DFT results

[HSE06] tetragonal HfNb2Mo (P4/mmm), +3% shear strain between [001] and [100] (remark: without LO-TO splitting): highest-frequency Γ mode without LO–TO splitting = 227 cm-1
[HISS] cubic Sr2VWO6 (Fm-3m) (remark: not the ground state; doubtful: the cell isn't fully relaxed): largest local magnetic moment (spin contribution) = 2.086 μ_B
[rVV10] trigonal ordered NbS0.5Se1.5 (P3m1): bulk modulus B0 = 48 GPa
[PET-OMAD-S (machine-learned potential)] Hf3TaCN3 (Pm-3m): longitudinal wave velocity of the polycrystalline aggregate = 5.747 km/s, S-wave velocity of the polycrystalline material = 3.260 km/s, θD from the mean sound velocity = 480.6 K
[SevenNet-l3i5 (machine-learned potential)] MgTa2O6 (C2/m): atomic volume = 12.8 Å3/atom; vs experiment: MgTa2O6 (P42/mnm): volume 11.38 Å³/atom (diffraction)
[HSE06+D3(BJ)] Ta3NbS8 (R-3m), on the lattice of Ta3NbSe8 (remark: without LO-TO splitting): highest-frequency Γ mode without LO–TO splitting = 388 cm-1
[MS2] cubic ScCu4Ga (F-43m): formation energy per atom = -0.29 eV per atom
[PBEsol] cubic ScAuPtZn (F-43m): DOS within ~0.2 eV of EF = 0.435 states/eV per atom, average band velocity magnitude at EF = 7.901 10⁵ m/s, GH = 23.46 GPa, polycrystalline Young's modulus (Hill) = 66.78 GPa, elastic constant C11 = 154.8 GPa, elastic constant C12 = 141.2 GPa